Computed values

Formula	Space group	System	Theory	Remark	Result	lab value
ZrTi	Pm-3m	at 5 GPa	GGA-PBE	without LO-TO splitting	ω_max(Γ) 210 1/cm	-
MgCdZn2S4	No. 156	-	GGA-PBEsol	-	density 3.848 g/cm^3; nearest-neighbor distance averaged over all atoms 2.366 angstrom; unit-cell edge length a 3.911 angstrom; c 25.79 angstrom; average S-site bond length (4 nearest neighbors) 2.405 angstrom	-
Ba2BiTaO6	No. 148	under uniaxial strain of +2% in the [1-100] direction	GGA-PBE	doubtful: the cells may differ in a second way, such as a distortion that only some of them made, so their differences needn't come from the stated change	hole effective mass mh* harmonically averaged over directions 0.442 m_0; strain energy Es 1.377 meV/atom; tension-positive uniaxial stress 2.422 GPa	-
rock-salt LuBi	-	-	WC	-	DOS within ~0.2 eV of EF 0.151 states/eV per atom; average electron speed at the Fermi level 7.806 10⁵ m/s	-
Mo2Cu	P-3m1	-	GGA-PBEsol	-	density 9.818 g/cm^3; nearest-neighbor distance averaged over all atoms 2.667 angstrom; unit-cell edge length a 2.690 angstrom; c 27.57 angstrom; average Mo-site bond length (12 nearest neighbors) 2.759 angstrom	-
Pb2SbVO6	No. 38	(100) biaxial strain, ε = +0.75%	GGA-PBE	-	theoretical lowest direct band-gap energy E_dir 1.652 eV	-
Mg3Ru2	No. 213	(001) biaxial strain, ε = +0.5%	GGA-PBE	-	density 5.413 g/cm^3; nearest-neighbor distance averaged over all atoms 2.711 angstrom; shortest center-to-vertex distance in the Ru coordination polyhedron 2.553 angstrom; longest center-to-vertex distance in the Ru coordination polyhedron 2.984 angstrom; (001) out-of-plane strain -0.486 %	-
Li2CuN	P3m1	+4.5% uniaxial strain along [11-20]	PET-MAD-S 1.6 (machine-learned potential)	-	volume per atom 11 A^3/atom	-
Lu2YAlO6	No. 87	-	TPSS	doubtful	hole effective mass mh* harmonically averaged over directions 1.814 m_0	-
WSTe	-	2D sheet	Stillinger-Weber (force field)	-	lowest ω_opt(Γ) (< 0 if imaginary) 140.9 1/cm	-
LuGa2AlO6	R3	-	SevenNet-l3i5 (machine-learned potential)	-	bulk elastic modulus 177 GPa	-
TiVO4	No. 26	-	GGA-PBEsol	-	E_f -2.7 eV per atom	-
AlGa5N6	No. 187	-	PBE+D3(BJ)	-	CBM effective mass 0.21 m_0	-
ZnBi2Te4	-	2D sheet, biaxially strained in plane by +3.6%	HSE06@PBE	-	theoretical band gap 0.9 eV	-
TiCoSi	P-62m	-2.4% biaxial strain in the (11-20) plane	PET-OMat-S (machine-learned potential)	-	volume per atom 13 A^3/atom	-
TiSiC2	No. 186	-	GGA-PBE	-	volume per atom 12 A^3/atom	-
Gd2RuMnO6	No. 225	using the La2RuMnO6 cell parameters	LDA	-	theoretical band gap 0.0 eV	-
TiZrSe4	P-3m1	-	rev-vdW-DF2	-	volume per atom 23 A^3/atom	TiZrSe4 (P2/m): volume = 23.13 Å³/atom (diffraction)
Mo5Si3	No. 193	under uniaxial strain of -3% in the [0001] direction	r²SCAN	-	DOS within ~0.4 eV of EF 0.740 states/eV per atom; strain energy Es 15.32 meV/atom; tension-positive uniaxial stress -11.42 GPa	-
Ag2GaAlS4	No. 39	-	GGA-PBEsol	doubtful	hole effective mass mh* harmonically averaged over directions 0.885 m_0	-
B3N2P	Imm2	-0.8% uniaxial strain along [100]	GFN1-xTB (tight binding)	-	CBM effective mass 0.65 m_0	-
Al2AsSb	No. 115	-	GGA-PBEsol	-	theoretical band gap 0.6 eV	-
Au5HBr4	No. 139	-	r2SCAN+D3(BJ)	-	unit-cell edge length a 11.47 angstrom; c 4.077 angstrom; density 8.082 g/cm^3; nearest-neighbor distance averaged over all atoms 2.236 angstrom	-
Na4Au3	No. 65	(001) biaxial strain, ε = +0.5%	GGA-PBEsol	-	DOS within ~0.2 eV of EF 0.261 states/eV per atom; strain energy Es 0.256 meV/atom; mean in-plane stress σ∥ (positive = tensile) 0.456 GPa	-